First-principles data

orthorhombic TiHfO₄ (110) (Pmc2₁) (film thickness 3.6 Å) was studied in PBEsol, where its computed direct gap E_g,dir equals 3.861 eV. rhombohedral TaKS₃ (R3m) was studied in MS2, where its reciprocal of the direction-averaged inverse hole effective mass equals 0.687 m0. Within r2SCAN, tetragonal Ga₂Pt (I4/mmm) (at a (001) biaxial strain of -0.8%) is found to have a D(E) averaged from about 0.4 eV below to about 0.4 eV above E_F of 0.373 states/eV per atom. Al substituting for Sn in a sheet of SnGeS₂ (x_Al = 25%) was studied in LDA (remark: doubtful), where its E_vac − E_VBM equals 4.65 eV. tetragonal Ni₅CoPt₈Fe₂ (I4̄2m) was studied in PBE, where its net magnetization equals 0.81 μ_B/atom. Within PBE0, cubic TiSrO₃ is found to have a computed band gap of 4.03 eV. When it is measured, the band gap is 3.31 eV (powder, diffuse reflectance). monoclinic LuScLa₂O₆ (Pm) was studied in SevenNet-l3i5+D3(BJ) (machine-learned potential), where its cell volume per atom equals 14.4 Å3/atom. monoclinic InAlSc₂N₄ (Cm) was studied in PW91, where its computed band gap equals 1.32 eV. Within PBE, Li2TaNbO6 (R3) is found to have a cell volume per atom of 10.8 Å3/atom. Within PBE, rhombohedral Al₂CS (112̄0) (R3m) (film thickness 3.5 Å) is found to have an E_vac − E_VBM of 4.89 eV. Within HSE06@PBE, an isolated sheet of monoclinic As₂Se₃ (P2₁/c) (2 layers thick) is found to have a computed direct gap E_g,dir of 2.013 eV. As measured, bulk As2Se3 (phase not stated) has a smallest direct gap of 2.0 eV (single crystal, 300 K, optical absorption). Within RPBE, MnP-type NiSi (Pnma) (remark: doubtful: it includes the strain energy of another functional's geometry) is found to have a formation enthalpy of -0.41 eV/atom. Experimentally, it has a formation enthalpy of -85.3 kJ/mol (298 K). The (100) surface of Ni2InBi (Pmn21) (6.1 Å film) was studied in PBE, where its surface formation energy equals 0.87 J/m². monoclinic W₃Ge₂Si₄ (001) (C2/m) (film thickness 18.0 Å) was studied in PBEsol, where its D(E) averaged from about 0.2 eV below to about 0.2 eV above E_F equals 0.405 states/eV per atom. LaSnPb2 (P4/mmm) was studied in PBE (remark: doubtful), where its D(E) averaged from about 0.4 eV below to about 0.4 eV above E_F equals 0.593 states/eV per atom. A neutral N monovacancy (site 3 of 4) in trigonal WNb₄CN₄ (P3m1) (40-atom supercell, elemental reference states) was studied in r2SCAN, where its defect formation enthalpy ΔH_f equals 3.74 eV.